AlIn2GaPSb3 (Pm); LDA; density of states within about 0.4 eV of the Fermi level 0.118 states/eV per atom; highest zone-centre vibration of the computed cell 350.5 cm⁻¹
Cu2GeO2 (C2/c, monoclinic); PBEsol; bulk modulus 73 GPa
TaPt2Ni (I4/mmm); SOGGA11; density of states within about 0.2 eV of the Fermi level 0.443 states/eV per atom; mean Fermi velocity 4.465 10⁵ m/s; Drude plasma energy (mean over directions) 4.289 eV; Drude plasma energy (in the basal plane) 4.028 eV; Drude plasma energy (along c) 4.770 eV; resistivity times mean free path, ρλ (mean over directions) 13.74 10⁻¹⁶ Ω m²
CuGa3P2S2 (P-4m2, tetragonal); HSE06; volume 19.7 Å³ per atom
Zn2AlNO2 (Cmc2_1, orthorhombic); MS1; mean electron effective mass 0.27 electron masses
BaMn2PAs (I4mm, tetragonal); WC; density of states within about 0.2 eV of the Fermi level 0.624 states/eV per atom; spin polarisation near the Fermi level -25.40 %; largest spin moment on one atom 1.556 μB
HfGaAl (P-6m2); PET-OMAD-S (machine-learned potential); formation energy -0.39 eV per atom
B5P2AsSb2 (R3m, rhombohedral); LDA; volume 14.1 Å³ per atom
CaLa2PtAl3Ge2 (Amm2, orthorhombic); r2SCAN; electron-phonon coupling constant λ 0.878; electrons' mean free path at 300 K 2.733 nm
Cu2HgPbS2Se2 (Fmm2); LAK; density of states within about 0.2 eV of the Fermi level 0.243 states/eV per atom
ordered W0.5Mo0.5Rh (Pmmm, orthorhombic); PET-OMat-S (machine-learned potential); bulk modulus 270 GPa
Cd5SeTe4 (R3m); LDA; calculated band gap 0.30 eV [experiment: Cd5SeTe4 (alloy, F-43m): band gap = 1.43 eV (photoluminescence)]
In2Mg (C2/m, monoclinic); PBEsol; lowest optical phonon at the zone centre (negative if imaginary) 54.41 cm⁻¹
HfZr3Ga4Sb4 (I4mm); r2SCAN; lowest optical phonon at the zone centre (negative if imaginary) 54.70 cm⁻¹
Pb2MgN6C6O6 (R-3, rhombohedral); PBEsol (remark: doubtful: the cell isn't fully relaxed); hole mass (harmonic mean over directions) 1.965 m_e; shear modulus (Hill average) 31.01 GPa; Young's modulus (Hill average) 81.02 GPa; elastic constant C11 191.9 GPa; elastic constant C12 55.57 GPa
MgCdGe2P4 (I-4); LMBJ (remark: doubtful); mean electron effective mass 0.30 electron masses